Q: What does r²SCAN give for K2LaRuO6 (Fm-3m, no. 225)?
A: The mean atomic volume is 15 Å³/atom.

Task: estimate the PBEsol result for Fe2Ni3Cu (P4/mmm, no. 123).
Answer: mean atomic volume 11 Å³/atom

Task: estimate the PET-OMat-S+D3(BJ) (machine-learned potential) result for gamma-gallium monoselenide (R3m, no. 160) (+1.6% uniaxial strain along [1-100]).
Answer: mean atomic volume 25 Å³/atom
In the lab, unstrained GaSe (P63/mmc) shows a volume of 24.24 Å³/atom (diffraction).

Q: What does PBEsol give for Pb7SnSe8 (Fm-3m) (+1% biaxial strain in the (001) plane)?
A: The mean atomic volume is 29 Å³/atom.

Task: estimate the MACE-MPA-0 (machine-learned potential) result for FeCoPt6Ni6 (Cm, no. 8).
Answer: mean atomic volume 13 Å³/atom

Q: What does TM give for AlB2-type CrB2 (P6/mmm)?
A: The mean atomic volume is 8 Å³/atom.
Measurements on it find a volume of 7.82 Å³/atom (diffraction).

Task: estimate the HSE06+D3 result for C10H12P2O4 (P-1) (at 1 GPa).
Answer: mean atomic volume 10 Å³/atom

Q: What does HSE06 give for Cs6OSe2 (P-3m1, no. 164) (at 0.5 GPa)?
A: The mean atomic volume is 38 Å³/atom.

Q: What does r²SCAN give for SmAlH6 (R-3m, no. 166)?
A: The mean atomic volume is 9 Å³/atom.

Q: What does PBEsol give for Na3BrI2 (Cm, no. 8) (Imm2 order)?
A: The mean atomic volume is 40 Å³/atom.

Task: estimate the SCAN0 result for BeMg2Se2Te (P3m1, no. 156).
Answer: mean atomic volume 25 Å³/atom

Task: estimate the rVV10 result for C6H6In2F2O4 (P-1, no. 2) (at 2 GPa).
Answer: mean atomic volume 10 Å³/atom